tetragonal Nb3Cu2Sn2 [P4/mmm, no. 123]
functional: r2SCAN
volume: 19 Å³/atom

Nb5Ge3 [I4/mcm]
functional: MS2
volume: 16 Å³/atom

cubic Ba3Sc2W2O12 [Pn-3m, no. 224]
functional: r2SCAN
volume: 14 Å³/atom

ScRhO3 [R3c]
functional: HSE06
volume: 11 Å³/atom

Zn2Al [P-3m1]
functional: r2SCAN+rVV10
volume: 15 Å³/atom

TlSe-type TlInS2 [I4/mcm, no. 140]
functional: r2SCAN
volume: 26 Å³/atom
experiment: TlInS2 (P63/mmc): volume = 23.43 Å³/atom (diffraction)

orthorhombic HfIn [Cmcm, no. 63]
functional: PBEsol
volume: 21 Å³/atom

rhombohedral Zn5Al18O32 [R3m, no. 160]
functional: HSE06
volume: 9 Å³/atom

orthorhombic Zr8Ge8Sb2AsTe5 [Cmm2, no. 35]
functional: PBEsol
volume: 21 Å³/atom

rhombohedral Li4Ni9O11 [R-3m, no. 166]
functional: r2SCAN+U+rVV10
volume: 9 Å³/atom

monoclinic CaNiVO5 [C2/c, no. 15]
functional: r2SCAN+U
volume: 12 Å³/atom

Ti6Pt7Ge7 [R3]
functional: r2SCAN
volume: 18 Å³/atom

cubic La3Sb5O12 [I-43m, no. 217]
functional: HSE06
volume: 18 Å³/atom

tetragonal RbAg2NbS4 [I-42m, no. 121]
functional: HSE06
volume: 26 Å³/atom

trigonal CoPt [P-3m1, no. 164]
functional: r2SCAN
volume: 13 Å³/atom
experiment: CoPt (P4/mmm): volume = 13.34 Å³/atom (diffraction)

rhombohedral BaGeF6 [R-3m, no. 166]
functional: r2SCAN
volume: 14 Å³/atom
experiment: volume = 13.63 Å³/atom (diffraction)

CaAu2F12 [P-4m2]
functional: r2SCAN+rVV10
volume: 16 Å³/atom
experiment: volume = 14.15 Å³/atom (diffraction)

BaSrMg2Ta2N6 [Pmmn]
functional: PBEsol
volume: 14 Å³/atom

tetragonal Ce7In3O2 [I4/mmm, no. 139]
functional: r2SCAN
volume: 27 Å³/atom

orthorhombic CsThCuPo3 [Cmcm, no. 63]
functional: r2SCAN+rVV10
volume: 38 Å³/atom

monoclinic Cs2ZnTe2 [C2/m, no. 12]
functional: r2SCAN+rVV10
volume: 44 Å³/atom

triclinic Ba7Sr16MgFe16N32 [P1, no. 1]
functional: r2SCAN
volume: 19 Å³/atom

tetragonal Ag3Mg6ZnAl2Te12 [I-42m, no. 121]
functional: r2SCAN
volume: 32 Å³/atom

cubic Y4GaSe3 [Pm-3m, no. 221]
functional: r2SCAN
volume: 24 Å³/atom

trigonal Ir2In3 [P-3m1, no. 164]
functional: r2SCAN+rVV10
volume: 19 Å³/atom

α-Ti
functional: r2SCAN
volume: 17 Å³/atom
experiment: volume = 17.66 Å³/atom (diffraction)

orthorhombic HfTa3PbB4 [Imm2, no. 44]
functional: r2SCAN
volume: 14 Å³/atom

orthorhombic BeSi2CN2 [Cmc21, no. 36]
functional: HSE06
volume: 9 Å³/atom

La3ScSe [P4/nmm], no spin
functional: r2SCAN+rVV10
volume: 32 Å³/atom

tetragonal Mg4Ga2N [I41/amd, no. 141]
functional: r2SCAN
volume: 16 Å³/atom

tetragonal Ti3Rh2Au2 [I4/mmm, no. 139]
functional: r2SCAN
volume: 16 Å³/atom

α-quartz SiO2 [P3121, no. 152]
functional: r2SCAN
volume: 13 Å³/atom
experiment: volume = 12.55 Å³/atom (diffraction)